{"formula": "orthorhombic HfZrNi4Si4", "sg": "Cmmm", "case": "superlattice with a 1 + 1 repeat", "xc": "optPBE-vdW", "formation energy [eV/atom]": -0.72}
{"formula": "hexagonal Cr6SnGe", "sg": "P-6m2", "case": "superlattice with a 1 + 1 repeat", "xc": "RPA@r2SCAN", "formation energy [eV/atom]": 0.16}
{"formula": "orthorhombic ScTiAu2", "sg": "Pmm2", "case": "superlattice with a 1 + 1 repeat", "xc": "DFT (PBEsol)", "magnetization M [Bohr magnetons per atom]": 0.12}
{"formula": "α-PbO2-type titanium dioxide", "experiment": "TiO2 (P42/mnm): volume = 10.39 Å³/atom (diffraction)", "xc": "DFT (PBEsol)", "average volume per atom [Å³/atom]": 10.2}
{"formula": "tetragonal MoNi3Cu4", "sg": "P-4m2", "xc": "PET-OMat-S (machine-learned potential)", "formation energy [eV/atom]": 0.14}
{"formula": "rhombohedral PtAuAg2", "sg": "R3m", "xc": "r2SCAN meta-GGA", "formation energy [eV/atom]": -0.03}
{"formula": "Ni2MnFe", "sg": "Pmmm", "case": "3 + 3 superlattice", "xc": "PBEsol+DMFT", "largest local d moment surviving at long times in the paramagnet [μ_B]": 2.941, "max. instantaneous d moment [μ_B]": 3.267}
{"formula": "zinc-blende scandium nitride", "experiment": "ScN (Fm-3m): bulk modulus = 221 GPa (powder, synchrotron XRD in a diamond anvil cell to 53.9 GPa)", "xc": "DFT-LDA", "bulk elastic modulus [GPa]": 158}
{"formula": "hexagonal Pd4TeS", "sg": "P-6m2", "case": "superlattice with a 1 + 1 repeat", "xc": "PET-MAD-S 1.6 (machine-learned potential)", "average volume per atom [Å³/atom]": 17.8}
{"formula": "triclinic LiCuSiS3", "sg": "P1", "case": "superlattice with a 1 + 1 repeat", "xc": "DFT (PBEsol)", "mean bond length at the Li site for 4-fold coordination [Å]": 2.359}
{"formula": "trigonal ScInTe2", "sg": "P-3m1", "case": "superlattice with a 1 + 1 repeat", "xc": "r2SCAN meta-GGA", "average DOS within approximately ±0.4 eV of the Fermi level [states/eV per atom]": 0.142}
{"formula": "rhombohedral Sc3C", "sg": "R-3m", "xc": "DFT (PBEsol)", "average DOS within approximately ±0.4 eV of the Fermi level [states/eV per atom]": 1.163}
{"formula": "A15 Mo3Ge", "sg": "Pm-3n", "xc": "HSE06 hybrid DFT", "average DOS within approximately ±0.4 eV of the Fermi level [states/eV per atom]": 0.405}
{"formula": "tetragonal W2RhCo", "sg": "P4/mmm", "xc": "SevenNet-l3i5 (machine-learned potential)", "C44 [GPa]": 133.1, "polycrystalline Poisson's ratio ν (Hill average)": 0.393, "polycrystalline longitudinal sound velocity [km/s]": 5.228, "transverse wave speed cT in a polycrystalline solid [km/s]": 2.197, "θD from elastic constants [K]": 307.3}
{"formula": "orthorhombic Li2PbPH", "sg": "Cmcm", "xc": "r2SCAN meta-GGA", "formation energy [eV/atom]": -0.30}
{"formula": "rhombohedral K2TaNbO6", "sg": "R3m", "case": "superlattice with a 1 + 1 repeat", "xc": "PET-OMAD-S+D3(BJ) (machine-learned potential)", "remark": "doubtful", "average volume per atom [Å³/atom]": 12.5}
{"formula": "hexagonal Mg2NiAl", "sg": "P6_3/mmc", "xc": "r2SCAN-L", "remark": "doubtful: it includes the strain energy of another functional's geometry", "formation energy [eV/atom]": -0.24}
{"formula": "Ba2ZnHgO4", "sg": "P2/m", "case": "1 + 1 superlattice", "xc": "rSCAN", "formation energy [eV/atom]": -1.90}
{"formula": "CdHgSn2Se2", "sg": "Pmma", "case": "2 + 2 superlattice", "xc": "r2SCAN-L", "R at 589 nm [%]": 53.19, "imaginary refractive index (589 nm)": 3.016, "real refractive index (193 nm)": 0.830, "imaginary refractive index (193 nm)": 1.528}
{"formula": "hexagonal PdPtSi", "sg": "P6_3mc", "xc": "r2SCAN meta-GGA", "D_calc [g/cm^3]": 12.07, "mean nearest-neighbour distance [Å]": 2.447, "a-axis length [Å]": 3.983, "lattice constant c [Å]": 6.602, "mean bond length at the Si site for 7-fold coordination [Å]": 2.455}
{"formula": "VNi3", "sg": "Pmmn", "experiment": "VNi3 (I4/mmm): volume = 11.31 Å³/atom (diffraction)", "xc": "r2SCAN meta-GGA", "average volume per atom [Å³/atom]": 10.9}
{"formula": "monoclinic TaVNi6", "sg": "P2_1/m", "case": "superlattice with a 2 + 2 repeat", "xc": "DFT (PBEsol)", "average DOS within approximately ±0.4 eV of the Fermi level [states/eV per atom]": 0.754}
{"formula": "rhombohedral Sc2TeS", "sg": "R3m", "xc": "r2SCAN meta-GGA", "average DOS within approximately ±0.4 eV of the Fermi level [states/eV per atom]": 0.354}
{"formula": "rhombohedral niobium diboride", "sg": "R-3m", "experiment": "NbB2 (P6/mmm): formation enthalpy = -247 kJ/mol (298 K, oxygen bomb calorimetry)", "xc": "MACE-MPA-0 (machine-learned potential)", "formation energy [eV/atom]": -0.65}